Computed values

| Compound | Space group | Case | experiment | Theory | Result |
|---|---|---|---|---|---|
| Pt2AuAg | Pmm2 | - | - | PBEsol | density ρ 18.26 g/cc; mean nearest-neighbor separation 2.769 angstrom; lattice parameter along the a axis 2.771 angstrom; b 4.748 angstrom; lattice parameter c 4.802 angstrom; average of the 12 shortest interatomic distances from the Pt site 2.818 angstrom |
| MnBi2Te4 | - | sheet | - | PBE | largest single-site spin moment (m_max) 4.064 μ_B |
| CdZnSSe | Pmm2 | +0.8% biaxial strain in the (001) plane | - | PBE | lattice parameter along the a axis 4.107 angstrom; b 4.157 angstrom; lattice parameter c 5.826 angstrom; density ρ 4.822 g/cc; mean nearest-neighbor separation 2.469 angstrom; minimum first-shell distance around S 2.407 angstrom |
| CoNiSnSi | P4mm | (001) plane strained biaxially by -1.5% | - | LDA | lattice parameter along the a axis 3.158 angstrom; lattice parameter c 5.269 angstrom; density ρ 8.357 g/cc; mean nearest-neighbor separation 2.322 angstrom; minimum first-shell distance around Sn 2.510 angstrom; longest Sn–X distance (X = first-shell neighbor) 3.158 angstrom |
| Fe2Ni | Fd-3m | - | - | PBE | magnetization M 1.65 μB per atom |
| w-boron nitride | - | (11-20) plane strained biaxially by -1.6% | unstrained BN (F-43m): volume = 5.91 Å³/atom (diffraction) | GFN1-xTB (tight binding) | volume per atom 5.7 Å³ per atom |
| Ba2FeTaO6 (barium iron tantalate) | P4/mmm | constrained to the Ba2ScTaO6 lattice | - | revPBE | DOS within ~0.2 eV of EF 0.209 states/eV per atom; spin polarization near the Fermi level -57.11 %; largest single-site spin moment (m_max) 3.663 μ_B |
| PbCdSSe | R3m | - | - | SevenNet-l3i5 (machine-learned potential) | bulk modulus B 47 GPa |
| Gd4NiGa | F-43m | - | - | PBE+U | lattice parameter along the a axis 13.51 angstrom |
| Cs2HgCl4 | P21 | -1.6% biaxial strain in the (010) plane | - | PBEsol | longest Cs–X distance (X = first-shell neighbor) 4.381 angstrom; lattice strain Δd/d0 of the (010) planes 1.389 % |
| VNiP | F-43m | sheared by +1.2% between the [001] and [110] axes | - | SevenNet-l3i5 (machine-learned potential) | E_strain -0.069 meV atom⁻¹; shearing stress (τ) -0.125 GPa |
| ZnGeBr6 | - | sheet | - | HSE06@PBE | calculated band gap 2.63 eV |
| TiNbO4 | Cmmm | (001) plane strained biaxially by +2% | - | PBEsol | volume per atom 11.3 Å³ per atom |
| FeCo2CSn | P4/mmm | under biaxial strain of +1.5% in the (001) plane, other dimensions fixed | - | PBE | calculated band gap 0.00 eV |
| 2H-tin disulfide | P-3m1 | ε_[1-100] = -3.6%, uniaxial | - | PBE+D3 | E_strain 11.17 meV atom⁻¹; axial stress under uniaxial loading (tensile positive) -4.271 GPa |
| CoCuAl2 | P4/mmm | at 8 GPa | - | WC | DOS within ~0.2 eV of EF 0.427 states/eV per atom; average vF 5.141 10⁵ m/s; spin polarization near the Fermi level 2.68 %; largest single-site spin moment (m_max) 0.373 μ_B |